Calculated properties

compound & symmetry & system & method & volume per atom [A^3/atom] & measured \\
\hline
MoAsP & C2/m & - & r2SCAN & 16 & - \\
RbAu3Si & R3m & - & PET-OMat-S (machine-learned potential) & 24 & - \\
SnSTe & I212121 & -2% uniaxial strain along [100] & PBEsol & 33 & - \\
ZrRhAu2 & P4/mmm & - & r2SCAN & 17 & - \\
SrBa3S4 & P4/mmm & - & PET-OMAD-S (machine-learned potential) & 31 & - \\
SrAs2Se4 & P1 & - & PET-OMAD-S (machine-learned potential) & 28 & - \\
CrAu2Pd & P4/mmm & - & HSE12 & 16 & - \\
Hf2GeS4Se2 & Cm & - & LDA & 22 & - \\
SO2 (sulphur dioxide) & P2_12_12_1 & - & SCAN+rVV10 & 16 & SO2 (Aea2): volume 18.45 Å³/atom (143 K, diffraction) \\
ordered AcLuTe1.5S1.5 & Cm & - & PET-MAD-S 1.6 (machine-learned potential) & 30 & - \\
ZrTi2O & Cmmm & - & PBEsol & 14 & - \\
LiIr2 & Fd-3m & - & r2SCAN & 16 & - \\
SrAu2Sn2 & P2_1/m & - & BEEF-vdW & 27 & - \\
InSiTe3 & P-31m & +2.4% biaxial strain in the (0001) plane & rVV10 & 33 & - \\
NiAl (nickel monoaluminide) & P2_13 & - & EAM (force field) & 14 & NiAl (Pm-3m): volume 11.96 Å³/atom (diffraction) \\
LaRh2AsP & I4mm & - & LDA & 17 & - \\
ordered Cs2SiAs0.5P1.5 & Cm & - & HSE06 & 34 & - \\
La3YO & Pm-3m & at 2 GPa & r2SCAN+SOC & 27 & - \\
hexagonal close-packed ruthenium & - & - & r2SCAN & 13 & volume 13.57 Å³/atom (diffraction) \\
TiCu2Al & Fm-3m & +1.5% uniaxial strain along [110] & HISS & 13 & unstrained TiCu2Al (Fm-3m): volume 13.66 Å³/atom (diffraction) \\
VWAuPt & Pmmm & - & HSE06 & 15 & - \\
cubic Mn2FeGa & - & -2% (001) biaxial strain & PET-OMat-S (machine-learned potential) & 12 & - \\
ordered Ta0.5Nb0.5W0.5Mo0.5 & P4mm & - & r2SCAN & 17 & - \\
Au3Ag2 & C2/m & - & r2SCAN & 17 & - \\